Ba2TiSnO6 (P4/mmm), at the lattice parameters of Sr2TiSnO6 / DFT (PBE) / VRH shear modulus G 114.6 GPa / Hill Young's modulus E_H 287.2 GPa / elastic stiffness c11 342.0 GPa / elastic stiffness c12 117.4 GPa / elastic stiffness c13 119.5 GPa
GePb9 (R3m) / DFT-LDA / E_f 0.3 eV atom⁻¹
Ta4Nb4As3P5 (Pm) / PET-MAD-S 1.6 (machine-learned potential) (remark: without LO-TO splitting) / maximum zone-center phonon frequency (no LO-TO splitting) 392 cm^-1
hexagonal Pd2Si / MACE-MPA-0 (machine-learned potential) / E_f -0.7 eV atom⁻¹; vs measured: formation enthalpy -240 kJ/mol (298 K)
SnHfO4 (P-421m), +3% uniaxial strain along [110] / HSE06@PBE / calculated lowest direct band-gap energy E_dir 4.248 eV
TiTaWCo9 (P3m1) / revTPSS / near-Fermi-level density of states (DOS, window half-width ≈ 0.4 eV) 0.927 states/eV per atom
B2SbP (P-4m2) / PET-OMat-S (machine-learned potential) / B_0 119 GPa
Sr2CuO3 (Immm), uniaxial strain ∥ [010]: -0.75% / DFT (PBEsol) / cell volume per atom 14 Å³/atom; vs measured: unstrained Sr2CuO3 (Immm): volume 14.54 Å³/atom (diffraction)